Calculated properties

Ca2 La1 Nb1 O6 (space group #25) was studied in PBEsol, where its mean atomic volume equals 17.0 Å^3/atom.
Within PBE+U, Cu1 F6 Mn1 Rb2 (space group #225) is found to have a max. atomic spin moment m<sub>s</sub> of 4.530 μ_B.
Within AM05, ordered In<sub>0.75</sub>Ga<sub>0.25</sub>As (space group #215) (remark: doubtful: the k-mesh, or the interpolation on it, may be too coarse) is found to have a G<sub>H</sub> of 21.77 GPa, a Young's modulus E in the Hill approximation of 58.06 GPa, a single-crystal elastic constant C11 of 80.18 GPa, a single-crystal elastic constant C12 of 47.22 GPa, a single-crystal elastic constant C44 of 26.22 GPa and a Poisson's ratio (Voigt–Reuss–Hill average) of 0.334.
La2 Ni1 O4 (space group #139) (under an applied pressure of 2 GPa) was studied in revPBE, where its total magnetic moment per atom equals 0.16 μB/atom.
Mo3WS8 (space group Imm2) (+0.5% biaxial strain in the (010) plane) was studied in GFN1-xTB (tight binding) (remark: doubtful: it relaxed to a cell whose proportions differ from the given one's by over 8%), where its calculated direct gap E<sub>g</sub>,dir equals 1.191 eV.
Al1 Ge2 O6 Ta1 (space group #225) was studied in PBEsol, where its cell length a equals 7.654 angstrom, its density equals 6.654 g/cm³, its average nearest-neighbour interatomic distance equals 2.043 angstrom, its minimum distance from Al to its nearest neighbors equals 1.866 angstrom and its largest Al–ligand distance in the first coordination shell equals 1.866 angstrom.
ordered Si<sub>3.5</sub>Ge<sub>0.5</sub>C<sub>3</sub> (space group #44) (uniaxially strained by +1.6% along [001]) was studied in PBE, where its largest C–ligand distance in the first coordination shell equals 1.984 angstrom and its average lateral strain equals -0.436 %.
Within PBE+D3(BJ), Ga1 In1 O6 Zn3 (space group #160) is found to have a m<sub>e</sub>* of 0.17 mₑ. Measurements on Ga1 In1 O6 Zn3 (R-3m) find an electron mass of 0.2 m_e (Seebeck coefficient against carrier density).
Within r2SCAN, TaVWN3 (space group Amm2) is found to have a largest Ta–ligand distance in the first coordination shell of 2.193 angstrom.
SnSi3O8 (space group C2/m) (-3% biaxial strain in the (010) plane) was studied in r2SCAN, where its cell length a equals 8.303 angstrom, its cell parameter along the b axis equals 5.773 angstrom, its lattice parameter c equals 4.216 angstrom, its density equals 5.441 g/cm³, its average nearest-neighbour interatomic distance equals 1.767 angstrom and its minimum distance from Sn to its nearest neighbors equals 1.977 angstrom.
Within r2SCAN, In2Ga2AlSb5 (space group F222) is found to have a density of 5.311 g/cm³ and an average nearest-neighbour interatomic distance of 2.708 angstrom.
Within HSE03, a two-dimensional structure of S6 Ti1 Zr2 (uniaxial strain ε<sub>yy</sub> = -2.4%, y in-plane and ⊥ shortest lattice vector) is found to have a calculated direct gap E<sub>g</sub>,dir of 1.146 eV.
Ge2 Pt1 (space group #58) was studied in PBEsol, where its electronic DOS in a window of about ±0.4 eV centered on the Fermi energy equals 0.353 states/eV per atom.
O2 W1 (space group #194) was studied in PBE+D3(BJ), where its single-crystal elastic constant C33 equals 58.52 GPa and its single-crystal elastic constant C44 equals 10.46 GPa.
Mo1 N2 Ta1 (space group #156) was studied in SevenNet-l3i5 (machine-learned potential), where its single-crystal elastic constant C44 equals 95.15 GPa, its Poisson's ratio (Voigt–Reuss–Hill average) equals 0.326, its longitudinal sound speed in the polycrystalline material equals 6.202 km/s, its transverse acoustic velocity v<sub>T</sub> in polycrystalline form equals 3.153 km/s and its Debye temperature from elastic constants equals 479.7 K.
alpha-PbO2-type SnO<sub>2</sub> (space group #60) (under biaxial strain of -1% in the (010) plane) was studied in PBEsol (remark: without LO-TO splitting), where its ω<sub>max</sub>(Γ) equals 722 cm-1. In the lab, unstrained SnO2 (rutile, P42/mnm) shows a highest zone-centre phonon of 782 cm⁻¹ (single crystal, B2g).